Computed values

CdI2-type zirconium(IV) telluride
functional: rev-vdW-DF2
formation energy: -0.9 eV per atom
experiment: formation enthalpy -294.1 kJ/mol (powder, 298.15 K, fluorine combustion calorimetry)

MgNiP2O7 in C2
functional: r2SCAN+U
density: 3.66 g/cm³
energy above competing phases: 7 meV/atom

Ba₂MgH₆ in P3̄m1
functional: DFT-HSE06
formation energy: -0.5 eV per atom

pyrochlore cadmium pyrotantalate, temperature: 300
functional: Boltzmann equation in PET-MAD, on a structure that the potential relaxed and DFT didn't
mean lattice thermal conductivity at 300 K by the Boltzmann equation in a learned potential: 2.50 W/(m K)
lattice thermal conductivity in its best direction at 300 K by the Boltzmann equation in a learned potential: 2.50 W/(m K)
lattice thermal conductivity in its worst direction at 300 K by the Boltzmann equation in a learned potential: 2.50 W/(m K)
ratio of the best direction's lattice thermal conductivity to the worst's at 300 K by the Boltzmann equation in a learned potential: 1.00
mean lattice thermal conductivity with one isotope of each element at 300 K by the Boltzmann equation in a learned potential: 2.51 W/(m K)
mean width of the phonons, as a share of their frequency, at 300 K by the Boltzmann equation in a learned potential: 4.69 %

AgGaTeSe in Cc
functional: DFT-HSE06
computed least direct gap: 1.25 eV
computed band gap with spin-orbit coupling: 1.12 eV
density: 5.71 g/cm³
energy above competing phases: 11 meV/atom

lithium calcium germanate (Li₂CaGeO₄) in I4̄2m
functional: DFT-r2SCAN
lattice thermal conductivity along a at 300 K by the Boltzmann equation in r2SCAN: 8.77 W/(m K)
lattice thermal conductivity along b at 300 K by the Boltzmann equation in r2SCAN: 8.77 W/(m K)
lattice thermal conductivity along c at 300 K by the Boltzmann equation in r2SCAN: 5.67 W/(m K)
free path beyond which half of the heat is carried at 300 K by the Boltzmann equation in r2SCAN: 20.6 nm
mean lattice thermal conductivity with one isotope of each element at 300 K by the Boltzmann equation in r2SCAN: 7.90 W/(m K)
share of the heat-carrying phonons' scattering that is by four-phonon collisions at 300 K by the Boltzmann equation in r2SCAN: 13.0 %

TaVP in Pnma
functional: the bands' velocities (r2SCAN, with PBEsol's spin-orbit correction)
plasma energy in r2SCAN, with any correction for spin-orbit coupling: 4.16 eV

MgIn₂SnN₄ in I4̄2m
functional: DFT-r2SCAN
net magnetic moment: 0.0 μB per atom